Crystal & Symmetry & Case & experiment & Theory & Mean atomic volume [Å³ per atom] \\
\hline
Sn₃Si₄Ge₇ & #160 & ordered, space group R3m, 43% unlike pairs & - & DFT (r2SCAN) & 24 \\
carbon ditelluride (CTe₂) & #62 & - & - & PET-MAD-S 1.6+D3(BJ) (machine-learned potential) & 33 \\
Au₃Pd₇ & #12 & - & - & DFT (PBEsol) & 15 \\
Fe₆Co₂MnNi & #99 & ordered, space group P4mm, 14% unlike pairs & - & MEAM (force field) & 12 \\
ordered In₀.₃₇₅Ga₀.₅Al₀.₁₂₅As & #6 & (010)-plane biaxial strain: -1% & - & PET-OMat-S (machine-learned potential) & 26 \\
plutonium monoantimonide (PuSb) & #194 & - & PuSb (Fm-3m): volume = 30.15 Å³/atom (diffraction) & DFT (PBEsol) & 30 \\
Y₂AgCd & #123 & - & - & BLYP & 26 \\
AgCu₂In₅ & #8 & (001)-plane biaxial strain: -1.6% & - & hybrid DFT (HSE06) & 21 \\